We ran B3LYP on Sr₃Cu₂Sc₂O₅S₂ in I4/mmm (structure relaxed at the r²SCAN level) and found that its computed electronic band gap is 3.5 eV. Experimentally, it has an optical gap of 3.1 eV (at an unstated temperature).
When orthorhombic SiSe₂ in Ibam (cell and ions relaxed in r2SCAN+rVV10) is calculated with QSGW with the vertex, the computed electronic band gap is 3.6 eV. Experiment gives SiSe2 (phase not stated) a band gap of 2.4 eV.
When γ-Si₃N₄ in Fd-3m (structure relaxed at the r²SCAN level) is calculated with G0W0@r2SCAN, the computed electronic band gap is 5.4 eV. In the lab, it shows a band gap of 4.8 eV (c (cubic)).
When AgVO₂(IO₃)₂ in Pccn is calculated with r2SCAN, corrected for spin-orbit coupling, the computed electronic band gap is 1.4 eV.
When CdI2-type GeI₂ in P-3m1 is calculated with HSEsol, the computed electronic band gap is 2.5 eV. Experimentally, it has a band gap of 2.59 eV (optical measurement).
We ran r2SCAN+D3 on monoclinic BiMnO₃ in C2/c and found that its computed electronic band gap is 0.0 eV. In the lab, it shows a band gap of 0.9 eV (monoclinic distorted perovskite, powder, soft X-ray emission and absorption).
We ran LC-ωPBE on KSb in P2₁/c (cell and ions relaxed in r2SCAN+rVV10) and found that its computed electronic band gap is 5.4 eV. In experiments on KSb (P21/c), the band gap is 0.9 eV.
When Pb₃(B₃O₇)(NO₃) in Pnma is calculated with LDA, the computed electronic band gap is 2.9 eV.